Simulation summary

We ran rVV10 on cubic CuRh [Pm-3m] and found that its calculated band gap is 0.00 eV. When trigonal Ta2SrO6 [P-31m] is calculated with MACE-MPA-0 (machine-learned potential), the ΔHf is -3.20 eV atom⁻¹. We ran r2SCAN on tetragonal HfSe [I4_1md] and found that its lowest optical-branch frequency at the BZ center (negative for an imaginary mode) is 109.3 cm^-1. When monoclinic ordered Ga0.25Al0.75P0.75Sb0.25 [Cm] (-2% uniaxial strain along [010]) is calculated with r2SCAN (remark: without LO-TO splitting), the top zone-centre optical mode is 426 cm^-1. We ran HSE06 on In2GaAlP4 [Cm] (-2.4% biaxial strain in the (100) plane) and found that its calculated band gap is 1.81 eV. When unstrained Al0.25Ga0.25In0.5P (alloy, F-43m) is measured, the band gap is 2.25 eV (disordered alloy, at direct-indirect crossover composition). When tetragonal W3Nb [P4/mmm] is calculated with PBEsol, the lowest optical-branch frequency at the BZ center (negative for an imaginary mode) is 129.6 cm^-1, the phonon-limited in-plane resistivity ρab at room temperature is 3.820 μΩ-cm, the ρc (phonon-limited, 300 K) is 3.909 μΩ-cm, the electron-phonon mass enhancement parameter λ is 0.202 and the 300 K electron mean free path is 23.84 nm. We ran HSE06 on monoclinic Al2GaN2As [P2_1] and found that its calculated minimum direct energy gap is 3.252 eV. When rhombohedral Ag2PdBa [R-3m] is calculated with r2SCAN (remark: doubtful), the phonon-limited in-plane resistivity ρab at room temperature is 18.20 μΩ-cm, the ρc (phonon-limited, 300 K) is 82.21 μΩ-cm, the electron-phonon mass enhancement parameter λ is 0.491 and the 300 K electron mean free path is 7.101 nm. When tetragonal Mn2Sr2OS2F2 [I4/mmm] is calculated with PBEsol+DMFT, the maximum dynamically screened moment of a d shell in the paramagnetic state is 4.783 μB and the max. instantaneous d moment is 4.806 μB. We ran PBEsol on tetragonal Ga2ZnGeN4 [I-42m] (+4.5% biaxial strain in the (001) plane) and found that its calculated band gap is 1.26 eV. Measurements on unstrained Ga2ZnGeN4 (alloy, P63mc) find a band gap of 3.02 eV. When Ga3AlP2As2 [Fmm2] is calculated with TM (remark: doubtful: the cell isn't fully relaxed), the average volume per atom is 21.3 Å3/atom. When rhombohedral In4BSb5 [R3m] is calculated with PBEsol, the calculated band gap is 0.00 eV. When rhombohedral HfSc2PbO6 [R3] is calculated with HISS, the electron effective mass m* is 0.95 m₀. When orthorhombic ZnCu3 [Pmm2] is calculated with PBEsol, the mean density of states in a window of roughly ±0.2 eV centred on EF is 0.264 states/eV per atom, the Fermi-surface average of vF is 9.797 10⁵ m/s, the polarization-averaged intraband plasma energy is 8.186 eV and the ρ × λ (directional average) is 7.944 10⁻¹⁶ Ω m². We ran MS2 on CaPtAl2 [R3m] and found that its average volume per atom is 21.3 Å3/atom. When hexagonal IrTiGe [P-6m2] (+0.75% uniaxial strain along [0001]) is calculated with r2SCAN+SOC, the mean density of states in a window of roughly ±0.2 eV centred on EF is 0.667 states/eV per atom, the Fermi-surface average of vF is 4.107 10⁵ m/s, the ΔE vs. the undeformed cell is 0.870 meV/atom and the axial stress under uniaxial loading (tensile positive) is 2.373 GPa. When BaSrAu4Ag2Zn4 [C2/m] (at 3 GPa) is calculated with PET-OMAD-S (machine-learned potential), the lowest optical-branch frequency at the BZ center (negative for an imaginary mode) is 40.50 cm^-1. We ran GW (G0W0@r2SCAN) on 2H-YCuO2 [P63/mmc] (-0.5% biaxial strain in the (0001) plane) and found that its calculated minimum direct energy gap is 3.740 eV. When Mg4SSe2Te [P-4m2] is calculated with HSE06, the calculated band gap is 2.82 eV. We ran r2SCAN on trigonal ZnVCaF6 [P312] (+2.4% biaxial strain in the (0001) plane) and found that its average volume per atom is 13.3 Å3/atom. When monoclinic WNbTaC2 [P2/m] is calculated with r2SCAN, the ΔHf is -0.49 eV atom⁻¹. We ran LDA on trigonal OsTa2 [P-3m1] and found that its ΔHf is -0.30 eV atom⁻¹. We ran mBEEF on tetragonal Ca4SbTe2Cl [I4/mmm] and found that its average volume per atom is 32.2 Å3/atom. When orthorhombic CuPtYLa [Amm2] (on the lattice of LaYPtPd) is calculated with r2SCAN, the electron-phonon mass enhancement parameter λ is 0.569 and the 300 K electron mean free path is 4.171 nm.